{"formula": "Cu2AlGaS4", "sg": "I-4, tetragonal", "case": "-1% biaxial strain in the (001) plane", "xc": "DFT-LDA", "CBM effective mass [m₀]": 0.16}
{"formula": "B4 MgO", "xc": "rSCAN", "ΔE relative to the B1 phase [meV per atom]": 115.5}
{"formula": "In5GaNAs5", "sg": "P3m1, trigonal", "xc": "HSEsol", "computed electronic band gap [eV]": 0.00}
{"formula": "SrMnSi3O9", "sg": "P-6c2, hexagonal", "xc": "PBE+U", "maximum local spin moment [Bohr magnetons]": 3.050}
{"formula": "TaNb2VO10", "sg": "Pm, monoclinic", "case": "+1.5% uniaxial strain along [100], other dimensions held", "xc": "MS2", "computed minimum direct energy gap [eV]": 2.376}
{"formula": "RuPtAg2Al8", "sg": "C2", "xc": "revPBE", "formation energy [eV per atom]": -0.20}
{"formula": "SbBP2", "sg": "P-4m2", "xc": "PET-OMat-S (machine-learned potential)", "formation energy [eV per atom]": 0.17}
{"formula": "Al3Sn", "sg": "P63/mmc, hexagonal", "xc": "GGA-PBEsol", "ρ [g/cm3]": 4.351, "⟨dNN⟩ [Å]": 2.905, "unit-cell edge length a [Å]": 5.962, "c [Å]": 4.951, "avg. NN distance at the Al site (12 neighbors) [Å]": 2.993}
{"formula": "HfSn3O6", "sg": "P4/mmm, tetragonal", "case": "at 2 GPa", "xc": "optB88-vdW", "mean atomic volume [Å3/atom]": 13.9}
{"formula": "Zr2Ag", "sg": "I4/mmm, tetragonal", "case": "-1% uniaxial strain along [100]", "experiment": "unstrained Zr2Ag (I4/mmm): volume 21.08 Å³/atom (diffraction)", "xc": "GGA-PBE", "mean atomic volume [Å3/atom]": 21.4}
{"formula": "Ti2Nb3N5", "sg": "R-3m, rhombohedral", "case": "at 20 GPa", "xc": "GGA-PBEsol", "mean atomic volume [Å3/atom]": 9.5}
{"formula": "Co3Cu3Al2", "sg": "Fmmm, orthorhombic", "xc": "MACE-MPA-0 (machine-learned potential)", "formation energy [eV per atom]": -0.17}
{"formula": "NbWHf2O8", "sg": "Immm, orthorhombic", "xc": "GGA-PBEsol", "ρ [g/cm3]": 8.810, "⟨dNN⟩ [Å]": 2.026, "unit-cell edge length a [Å]": 6.120, "unit cell dimension b [Å]": 6.775, "c [Å]": 6.924, "avg. NN distance at the Hf site (6 neighbors) [Å]": 2.067}
{"formula": "SrCdHf2O6", "sg": "Fm-3m, cubic", "xc": "SevenNet-l3i5 (machine-learned potential)", "remark": "without LO-TO splitting", "ω_max(Γ) [cm^-1]": 864}
{"formula": "CdCl2-type NiCl2", "sg": "R-3m", "case": "at 3 GPa", "experiment": "NiCl2 (R-3m) at ambient pressure: volume 20.31 Å³/atom (diffraction)", "xc": "PBE+D3(BJ)", "mean atomic volume [Å3/atom]": 18.0}
{"formula": "BiSbSe3", "case": "sheet, +1.2% biaxial strain in its plane", "xc": "GGA-PBEsol", "lowest zone-center optical phonon frequency (negative if imaginary) [cm^-1]": 44.82}
{"formula": "MnIrNiIn", "sg": "F-43m", "xc": "GGA-PBEsol", "density of states within about 0.2 eV of the Fermi energy [states/eV per atom]": 0.637, "⟨vF⟩ [10⁵ m/s]": 3.867, "DOS spin polarization near EF [%]": -25.23, "maximum local spin moment [Bohr magnetons]": 3.432}
{"formula": "Au2Ag3In3", "sg": "Pmm2", "case": "-4.5% uniaxial strain along [100]", "xc": "GGA-PBEsol", "remark": "doubtful", "energy relative to the unstrained structure [meV per atom]": 8.064}
{"formula": "Co2Ni2CuPd", "sg": "P3m1, trigonal", "case": "+2% uniaxial strain along [0001], other dimensions held", "xc": "MACE-MPA-0 (machine-learned potential)", "energy relative to the unstrained structure [meV per atom]": 4.754, "uniaxial tensile stress (negative in compression) [GPa]": 6.152}
{"formula": "CaY6Li", "sg": "P-6m2", "xc": "GGA-PBE", "mean atomic volume [Å3/atom]": 32.3}
{"formula": "VNiSi", "sg": "F-43m", "case": "on the lattice of TaNiSi", "xc": "LAK", "net spin moment [μB/atom]": 0.33}
{"formula": "Hf5CN4", "sg": "I4/mmm", "case": "-4.5% uniaxial strain along [110], other dimensions held", "xc": "GGA-PBE", "density of states within about 0.2 eV of the Fermi energy [states/eV per atom]": 0.261, "energy relative to the unstrained structure [meV per atom]": 52.86, "uniaxial tensile stress (negative in compression) [GPa]": -34.68}
{"formula": "ZnTe", "sg": "R3m, rhombohedral", "experiment": "ZnTe (F-43m): formation enthalpy -28.5 kcal/mol, or -0.618 eV/atom (298 K)", "xc": "GGA-PBE", "formation energy [eV per atom]": -0.46}
{"formula": "InGaSe3", "sg": "P63/mmc, hexagonal", "xc": "WC", "remark": "doubtful: it includes the strain energy of another functional's geometry", "formation energy [eV per atom]": -0.41}
{"formula": "TaNbW2Mo2", "sg": "Amm2", "case": "+2% uniaxial strain along [010]", "xc": "r2SCAN meta-GGA", "density of states within about 0.2 eV of the Fermi energy [states/eV per atom]": 0.466}
{"formula": "K2ReI6", "sg": "Fm-3m, cubic", "xc": "GGA-PBE", "remark": "not the ground state; doubtful", "computed electronic band gap [eV]": 0.77}
{"formula": "AlB5P6", "sg": "Amm2, orthorhombic", "case": "at 3 GPa", "xc": "rev-vdW-DF2", "distance from Al to its farthest first-shell neighbor [Å]": 2.163, "ΔV/V [%]": -8.474}
{"formula": "ZrMoGeSi3", "sg": "Amm2", "case": "-1.5% uniaxial strain along [100]", "xc": "GGA-PBEsol", "density of states within about 0.2 eV of the Fermi energy [states/eV per atom]": 0.394, "energy relative to the unstrained structure [meV per atom]": 3.363, "uniaxial tensile stress (negative in compression) [GPa]": -4.630}
{"formula": "LaCr2B6", "sg": "Immm, orthorhombic", "xc": "SevenNet-l3i5 (machine-learned potential)", "bulk modulus B0 [GPa]": 222}
{"formula": "CoPdSi2", "sg": "P21, monoclinic", "case": "+2% biaxial strain in the (001) plane", "xc": "GGA-PBEsol", "distance from Co to its farthest first-shell neighbor [Å]": 2.927, "strain component in the direction normal to (001) [%]": -2.290}
{"formula": "PtCu5Al2", "sg": "R-3m, rhombohedral", "case": "at 4 GPa", "xc": "GGA-PBE", "density of states within about 0.2 eV of the Fermi energy [states/eV per atom]": 0.264}
{"formula": "Ti2ZrC3", "sg": "I4/mmm, tetragonal", "xc": "GGA-PBEsol", "bulk resistivity × MFP, c direction [10⁻¹⁶ Ω m²]": 31.57}